{"compound": "technetium nitride (Tc3N)", "space_group": "P6_322, no. 182", "method": "DFT-r2SCAN", "volume [Å³/atom]": 12}
{"compound": "lanthanum zirconium nitride (La4ZrN5)", "space_group": "I4, no. 79", "method": "DFT-r2SCAN", "volume [Å³/atom]": 17}
{"compound": "calcium cadmium tantalum oxide (Ca3CdTa4O14)", "space_group": "R-3m, no. 166", "method": "DFT-r2SCAN", "volume [Å³/atom]": 13}
{"compound": "Mg6Ge9N16", "space_group": "P1, no. 1", "method": "DFT-r2SCAN", "volume [Å³/atom]": 12}
{"compound": "Cs2SrF4", "space_group": "I4/mmm", "method": "DFT-r2SCAN", "volume [Å³/atom]": 24}
{"compound": "magnesium zinc selenide (Mg11ZnSe12)", "space_group": "P3m1, no. 156", "method": "r²SCAN+rVV10", "volume [Å³/atom]": 20}
{"compound": "titanium tin antimonide (Ti2SnSb3)", "space_group": "Fmm2, no. 42", "method": "DFT-r2SCAN", "volume [Å³/atom]": 22}
{"compound": "lithium calcium nickel oxide (LiCa3NiO6)", "space_group": "R-3c, no. 167", "method": "DFT-r2SCAN", "volume [Å³/atom]": 11}
{"compound": "rubidium lithium hafnium telluride (Rb7LiHf22Te48)", "space_group": "P1, no. 1", "method": "r²SCAN+rVV10", "volume [Å³/atom]": 34}
{"compound": "niobium tin carbide (Nb9Sn4C6)", "space_group": "R-3m, no. 166", "method": "r²SCAN+rVV10", "volume [Å³/atom]": 15}
{"compound": "double perovskite lanthanum zinc titanate", "method": "DFT-r2SCAN", "volume [Å³/atom]": 12, "observed": "volume 12.33 Å³/atom (diffraction)"}
{"compound": "yttrium aluminum oxide (Y6Al3O)", "space_group": "Cmc2_1, no. 36", "method": "r²SCAN+rVV10", "volume [Å³/atom]": 25}
{"compound": "Pd4HgZn2Bi intermetallic", "space_group": "I4/mmm, no. 139", "method": "DFT-r2SCAN", "volume [Å³/atom]": 17}
{"compound": "Sn5In6Ni6Co3Rb2", "space_group": "R-3m, no. 166", "method": "r²SCAN+rVV10", "volume [Å³/atom]": 20}
{"compound": "yttrium iridium boride (YIr4B4)", "space_group": "P4_2/n, no. 86", "system": "spin-unpolarized", "method": "DFT-r2SCAN", "volume [Å³/atom]": 13}
{"compound": "rubidium lanthanum indium telluride (RbLa4InTe4)", "space_group": "C2/m, no. 12", "method": "r²SCAN+rVV10", "volume [Å³/atom]": 37}